First-principles data

crystal & symmetry & system & theory & remark & result & experiment \\
\hline
Co2Pd2SiGe & Pm & - & PET-OMat-S (machine-learned potential) & - & lowest zone-center optical phonon frequency (negative if imaginary) 88.34 cm^-1 & - \\
monoclinic Al1 N3 Sc1 Y1 & #8 & uniaxial [010] strain of +1% & DFT (r2SCAN) & - & length of lattice vector a 16.51 Å; unit cell dimension b 3.218 Å; lattice constant c 5.506 Å; crystal density 4.875 g/cc; average nearest-neighbour interatomic distance 2.191 Å; minimum first-shell distance around Al 2.084 Å & - \\
Pb2SnSe3 & Pmmm & at 1.5 GPa & MACE-MPA-0 (machine-learned potential) & - & atomic volume 25.4 Å³/atom & - \\
monoclinic Pt1 S2 Se2 V1 & #12 & - & optB88-vdW & - & DOS within ~0.2 eV of E$_F$ 0.391 states/eV per atom; spin polarization near E$_F$ 66.07 %; largest atomic spin magnetic moment 1.238 μ_B & - \\
rhombohedral Ge2 Pb1 Si1 & #160 & (11$\bar{2}$0) in-plane biaxial strain of -3% & DFT (PBE) & - & E$_{strain}$ 15.68 meV/atom; mean in-plane normal stress in the tension-positive convention -3.096 GPa & - \\
hexagonal Re1 S4 Ti1 & #187 & lattice fixed to that of WReS$_4$ & rev-vdW-DF2 & - & average nearest-neighbour interatomic distance 2.400 Å; ⟨d$_{NN}$⟩ (Ti site, 6-fold coordination) 2.401 Å & - \\
cubic ordered Sn$_{0.25}$Si$_{0.75}$C & #215 & - & HSE06@PBE & - & calculated direct gap E$_g$,dir 2.536 eV & - \\
anatase TiO2 & I41/amd & +2% uniaxial strain along [110] & Buckingham (force field) & without LO-TO splitting & top zone-centre optical mode 817 cm^-1 & unstrained TiO2 (anatase, I41/amd): highest zone-centre phonon 639 cm⁻¹ (powder, Raman) \\